NiPt3Pd2Au2 (space group Fmm2, no. 42), +1.5% biaxial strain in the (010) plane
functional: MACE-MPA-0 (machine-learned potential)
volume: 16 Å³ per atom

TiAl2 (space group Cmmm), +1.5% uniaxial strain along [001]
functional: PET-OMat-S (machine-learned potential)
volume: 16 Å³ per atom
lab value: unstrained TiAl2 (Cmmm): volume 16.09 Å³/atom (diffraction)

Pt2MgCoO4 (space group P2/m, no. 10)
functional: GGA-PBEsol
volume: 11 Å³ per atom

NbRu (space group P-6m2, no. 187)
functional: SevenNet-0 (machine-learned potential)
volume: 16 Å³ per atom
lab value: NbRu (P4/mmm): volume 15.21 Å³/atom (diffraction)

CrO3 (space group Ama2, no. 40), +0.8% biaxial strain in the (010) plane
functional: LDA
volume: 13 Å³ per atom
lab value: unstrained CrO3 (Ama2): volume 14.71 Å³/atom (diffraction)

zinc-blende HgSe, at 0.5 GPa
functional: GGA-PBEsol
volume: 29 Å³ per atom
lab value: HgSe (F-43m) at ambient pressure: volume 28.07 Å³/atom (diffraction)

rock-salt LaSb (space group Fm-3m)
functional: GGA-PBE
volume: 35 Å³ per atom
lab value: volume 33.93 Å³/atom (diffraction)

ordered Sn0.5Ge0.5O2 (space group Cmmm, no. 65)
functional: GGA-PBE
volume: 11 Å³ per atom

ordered Mg0.5Zn0.5O (space group P-3m1, no. 164)
functional: r²SCAN
volume: 10 Å³ per atom

gamma-GeTe
functional: LDA
remark: doubtful
volume: 25 Å³ per atom
lab value: GeTe (Fm-3m): volume 27.16 Å³/atom (diffraction)

Hf2Ti2CN3 (space group R-3m, no. 166), +1.5% uniaxial strain along [0001]
functional: SevenNet-l3i5 (machine-learned potential)
volume: 11 Å³ per atom

Ga2AlNP2 (space group Imm2, no. 44), at 10 GPa
functional: SevenNet-0 (machine-learned potential)
volume: 16 Å³ per atom